Calculated properties

[non-SCC DFTB (tight binding)] fluorite-type silica (space group Fm-3m), external pressure of 8 GPa: volume = 7.3 Å³ per atom; vs experimental value: SiO2 (P3221) at ambient pressure: volume = 12.55 Å³/atom (diffraction)
[PBE+D3(BJ)] hexagonal WVS2Se2 (space group P-6m2), -2% uniaxial strain parallel to [1-100]: lattice constant a = 3.172 Å, lattice constant c = 12.14 Å, density = 7.082 g/cm³, mean distance to the nearest neighbour = 2.428 Å, shortest distance from S to its first shell of neighbours = 2.343 Å, longest distance from S to its first shell of neighbours = 2.359 Å
[LDA] trigonal ordered Si1.5Ge0.5C (space group P3m1) (remark: doubtful: it includes the strain energy of another functional's geometry): formation energy = 0.18 eV per atom
[GGA-PBE] ZrTiH4 (space group C2/m), -3% biaxial strain in the (001) plane: volume = 8.1 Å³ per atom
[MS2] monoclinic ordered Ge0.5Si0.5O2 (space group C2): calculated smallest direct gap = 4.793 eV
[GW (G0W0 from LDA)] zinc-blende gallium nitride, (001) biaxial strain, ε∥ = +3%, ε⊥ = 0: calculated smallest direct gap = 2.437 eV; vs experimental value: unstrained GaN (β, F-43m): band gap = 3.23 eV (300 K, direct)
[SevenNet-0 (machine-learned potential)] orthorhombic ordered AgAuTe0.5Se0.5 (space group Amm2): bulk modulus = 28 GPa
[PBE+D3(BJ)] trigonal ordered W0.5Mo0.5S1.5Te0.5 (space group P3m1): volume = 18.9 Å³ per atom
[HSE06@PBE] HfZrO4 (space group P-4m2), +3% uniaxial strain along [110]: calculated smallest direct gap = 6.058 eV
[MACE-MPA-0 (machine-learned potential)] rhombohedral MoSiC2 (space group R3m): volume = 11.7 Å³ per atom
[HSEsol] tungsten ditelluride (WTe2), freestanding sheet: ionization energy = 5.09 eV
[rSCAN] orthorhombic TiNbCu6 (space group Pmm2): density of states within about 0.2 eV of the Fermi level = 0.484 states/eV per atom
[GGA-PBEsol] monoclinic PbSi2N4 (space group P2_1/m): mean distance from the Pb site to its 4 nearest neighbours = 2.111 Å
[PET-OMat-S (machine-learned potential)] tetragonal LaB2 (space group I4/mmm): volume = 19.1 Å³ per atom
[GGA-PBEsol] Al2AsSb (space group P-4m2), P222 order: volume = 26.0 Å³ per atom
[rev-vdW-DF2] FeCo3 (space group Pmm2): density of states within about 0.2 eV of the Fermi level = 1.166 states/eV per atom, mean Fermi velocity = 2.178 10⁵ m/s, spin polarisation near the Fermi level = -47.77 %, largest spin moment on one atom = 2.352 μB